Simulation summary

When VCs3O4 (Imm2, #44) is calculated with HSE, the calculated E_g is 5.0 eV.

We ran rVV10 on SnGaFe4Os2 (Amm2, #38) and found that its near-Fermi-level density of states (DOS, window half-width ≈ 0.2 eV) is 0.997 states/eV per atom, its DOS spin polarization near E_F is -15.00 % and its highest spin magnetic moment among all atomic sites is 2.138 μ_B.

We ran HSE06+BSE on K2CAs2 (I4/mmm, #139) and found that its binding energy of the first direct exciton is 1.384 eV, its excitation energy of the lowest-lying bright excitonic state is 1.575 eV and its strong-absorption onset (α = 10 μm⁻¹) is 1.468 eV.

We ran MS-PBEl on hexagonal close-packed Ru and found that its mean atomic volume is 13 Å³ per atom. Measurements on Ru (P63/mmc) find a volume of 13.57 Å³/atom (diffraction).

We ran r²SCAN on perovskite MgGeO3 (Pnma, #62) and found that its unit-cell edge length a is 5.131 Å, its cell length b is 7.232 Å, its unit-cell edge length c is 4.942 Å, its calculated density is 5.249 g/cm3 and its average nearest-neighbor distance is 1.920 Å. As measured, MgGeO3 (ilmenite, R-3) has a density of 4.97 g/cm³.

We ran HSE on SnScIO6 (P312, #149) and found that its calculated lowest direct bandgap is 2.233 eV and its median energy of optical excitations is 6.639 eV.

When Pt5Pd3Cr2 (Pm, #6) (spins alternating (001) planes) is calculated with PBEsol+SOC, the net magnetization is 0.0 μ_B/atom.

When MnGe4Se5 (I4) is calculated with r²SCAN (remark: not the ground state), the net magnetization is 0.5 μ_B/atom.

When AuUCsS3 (Cmcm, #63) is calculated with TM, the near-Fermi-level density of states (DOS, window half-width ≈ 0.4 eV) is 0.585 states/eV per atom, the DOS spin polarization near E_F is 99.62 % and the highest spin magnetic moment among all atomic sites is 2.033 μ_B.

When AuNi3 (P63/mmc, #194) is calculated with HSE, the near-Fermi-level density of states (DOS, window half-width ≈ 0.2 eV) is 0.225 states/eV per atom, the DOS spin polarization near E_F is 7.00 % and the highest spin magnetic moment among all atomic sites is 1.001 μ_B.

We ran r2SCAN50 on Bi2Cu3KRb2 (R-3m, #166) and found that its calculated E_g is 3.6 eV.

We ran MACE-MPA-0 (machine-learned potential) on Cr2MoGe (Ama2, #40) and found that its Voigt–Reuss–Hill shear modulus is 109.7 GPa, its Hill-averaged Young's modulus is 280.1 GPa, its VRH Poisson's ratio is 0.276, its polycrystalline longitudinal sound velocity is 6.456 km/s, its shear sound speed (polycrystalline) is 3.589 km/s and its θ_D from the mean sound velocity is 502.5 K.

We ran MACE-MPA-0 (machine-learned potential) on Ga4YLaCa2Si4 (C2/m, #12) and found that its compression modulus is 64 GPa.

When FeCo2NiPd (P1) is calculated with WC, the net magnetization is 1.4 μ_B/atom.

We ran LDA on MnLiCs2H6 (P-3m1, #164) and found that its compression modulus is 21 GPa.

We ran r2SCAN+D3(BJ) on C7H7IN2Te (P-1, #2) (at 2 GPa) and found that its calculated lowest direct bandgap is 2.633 eV.

When Ge5CdSe4Te2 (Pmm2, #25) is calculated with GGA-PBEsol, the ΔH_f is -0.1 eV/atom.

We ran r²SCAN on GaIrTcTa (P42/mmc, #131) (on the lattice of TaTcIrAl) and found that its near-Fermi-level density of states (DOS, window half-width ≈ 0.2 eV) is 0.112 states/eV per atom.

When AlZnCo2Rh2Ti2 (Fmm2, #42) is calculated with GGA-PBEsol, the ΔH_f is -0.6 eV/atom.

We ran rev-vdW-DF2 on β-TeO2 (Pbca) (-1.5% biaxial strain in the (001) plane) and found that its strain energy E_s is 1.899 meV/atom and its mean in-plane stress (negative in compression) is -1.224 GPa.

When SnNiPt2 (P4/mmm, #123) is calculated with SevenNet-l3i5 (machine-learned potential), the mean atomic volume is 16 Å³ per atom.

When Si3Ge5 (P-43m) is calculated with GFN1-xTB (tight binding), the min. optical phonon freq. at Γ (imag. as negative) is 69.87 cm^-1.

We ran r²SCAN on In2Zn5S8 (I-4m2, #119) and found that its calculated lowest direct bandgap is 2.040 eV. In experiments on In2Zn5S8 (P3m1), the band gap is 2.88 eV (powder, diffuse reflectance).

We ran GGA-PBEsol on CrZr5N6 (C2/m, #12) (remark: not the ground state) and found that its polycrystalline longitudinal sound velocity is 7.996 km/s, its shear sound speed (polycrystalline) is 4.554 km/s and its θ_D from the mean sound velocity is 671.2 K.